Calculations on Ge2Si [C2/m] (pressure: 4 GPa) with GFN1-xTB (tight binding) yield a computed E_g of 0.2 eV. Calculations on WSeTe [P63mc] ((0001) plane strained biaxially by -1.5%) with HSE06 hybrid DFT yield a computed minimum direct band gap of 1.856 eV. Calculations on delafossite LuAgO2 [R-3m] (+1% uniaxial strain along [11-20]) with DFT (PBEsol) (remark: without LO-TO splitting) yield a highest optical phonon frequency at Γ of 618 cm-1. With DFT (PBEsol), we obtain for AuPd [R-3m] ((10-10) plane strained biaxially by +2.4%) a volume of 16 Å³ per atom. With DFT (PBEsol), we obtain for M'-type gadolinium tantalate (+3% biaxial strain parallel to (001), zero out-of-plane strain) a computed E_g of 3.3 eV. With PBE+U, we obtain for Fe3Sb4O6F6 [I-43m] a volume of 16 Å³ per atom. With AM05, we obtain for Cu2AgBr3 [Cmcm] (remark: doubtful: it relaxed to a cell whose proportions differ from the given one's by over 8%) a hole effective mass (harmonic mean over directions) of 6.364 mₑ. Calculations on tungsten disulfide (WS2) [Pa-3] (pressure: 0.5 GPa) with rev-vdW-DF2 yield a volume of 17 Å³ per atom. Experiment gives WS2 (R3m) at ambient pressure a volume of 17.74 Å³/atom (diffraction).